When In3Ga2BAs6 (P3m1) is calculated with r²SCAN, the volume is 24.2 Å³/atom.
We ran HSE06 on K4WO5 (I4) and found that its formation energy is -1.93 eV per atom.
When Co5Pd (P-3m1) is calculated with PBEsol, the largest single-site spin moment (m_max) is 1.777 Bohr magnetons.
We ran MACE-MPA-0 (machine-learned potential) on Ba3Au2Zn2P4 (P-3m1) (-1% biaxial strain in the (0001) plane) and found that its total energy per atom referenced to zero strain is 1.781 meV/atom and its half-trace of the in-plane stress tensor (compression negative) is -1.185 GPa.
When Zr3ZnP (Cmcm) (on the lattice of Zr3SiP) is calculated with PBEsol, the DOS near E_F (about ±0.2 eV) is 0.928 states/eV per atom.
As measured, VPt3 (Pm-3m) has a saturation moment per atom of 0.025 μB (4.2 K, high-field magnetization to 150 kOe). We ran PBEsol+SOC on VPt3 (P63/mmc) and found that its total magnetic moment per atom is 0.06 μB per atom.
We ran MACE-MPA-0 (machine-learned potential) on Sc2FeGa4Sn2 (I4/mmm) (+0.75% biaxial strain in the (001) plane) and found that its total energy per atom referenced to zero strain is 0.849 meV/atom and its half-trace of the in-plane stress tensor (compression negative) is 0.910 GPa.
When ZnAs2 (P21/c) is measured, the band gap is 1.05 eV (a direct gap, at an unstated temperature, from exciton absorption spectra). We ran revPBE0 on zinc diarsenide (ZnAs2) (Pna21) and found that its computed E_g (direct) is 2.550 eV.